First-principles data

1. C20F18 (space group No. 5): DSH calculated lowest direct band-gap energy E_dir 6.642 eV
2. Hf3Sc5O8 (space group No. 166): hybrid DFT (HSE06) average volume per atom 11.4 Å^3/atom
3. Fe5Al2 (space group R-3m): SevenNet-0 (machine-learned potential) ΔEf -0.26 eV per atom
4. Zr3Se2 (space group No. 139): HSE06+D3(BJ) calculated electronic band gap 0.00 eV
5. TaNa2CsTeSe3 (space group No. 8): hybrid DFT (HSE06) average volume per atom 35.2 Å^3/atom
6. CuK2 (space group No. 191): MACE-MPA-0 (machine-learned potential) average volume per atom 38.7 Å^3/atom
7. ordered Mg0.5Zn0.5MoN2 (space group No. 164), -3.6% uniaxial deformation along [0001]: DFT (r2SCAN) direction-averaged hole mass mh (harmonic mean) 0.611 m_0, energy relative to the unstrained structure 25.38 meV per atom, applied uniaxial stress (σ > 0 for tension) -23.20 GPa
8. ordered Li0.5Na0.5AlSe2 (space group No. 121), at the lattice parameters of LiAgAl2Se4: TASK calculated electronic band gap 3.94 eV
9. SnBr2I2 (space group No. 15), at 1 GPa: r2SCAN+D3(BJ) average volume per atom 37.4 Å^3/atom
10. AlGaSnBi2 (space group P42/mmc): hybrid DFT (HSE06) DOS within ~0.4 eV of EF 0.417 states/eV per atom
11. NiIrPtSi3 (space group No. 6): DFT (r2SCAN) average volume per atom 13.2 Å^3/atom
12. FeRuP4 (space group No. 10): r2SCAN+rVV10 average volume per atom 13.5 Å^3/atom
13. Sn2HfTe6 (space group No. 12): rev-vdW-DF2 average volume per atom 31.2 Å^3/atom
14. Cr5CsS8 (space group No. 12), at 0.5 GPa: DFT (r2SCAN) average volume per atom 19.3 Å^3/atom; vs experiment: Cr5CsS8 (C2/m) at ambient pressure: volume = 18.73 Å³/atom (diffraction)
15. Ca2GeP2 (space group No. 36): DFT (r2SCAN) average volume per atom 22.5 Å^3/atom
16. In2Ni2Cu (space group No. 164), at the lattice parameters of CuAu2In2: DFT (r2SCAN) DOS within ~0.2 eV of EF 0.661 states/eV per atom